HSE12s gives P substituting for Ge in orthorhombic CuGeO3 (space group Pmma) (1 in 6) (remark: not the ground state; doubtful: the moment doesn't fit the electron count, so bands are partly filled on this k-mesh) a computed largest gap near EF of 3.799 eV, a computed E_gap (HOMO-LUMO) of 0.000 eV, a total spin moment per cell of 5.25 μB and a largest atomic spin magnetic moment of 0.828 μB. In experiments on undoped CuGeO3 (Pmma), the optical gap is 3.5 eV (roughly, at an unstated temperature, from the absorption edge).
DFT-LDA gives trigonal PdTl2F6 (10-11) (space group P-3m1) (10.4 Å thick film) an electron affinity χ of 6.28 eV.